First-principles data

In the lab, VScO4 (I41/amd) shows an optical gap of 3.49 eV (77 K, lowest band of the luminescence excitation spectrum). With HISS, we obtain for zircon VScO4 a calculated min. direct gap of 4.980 eV.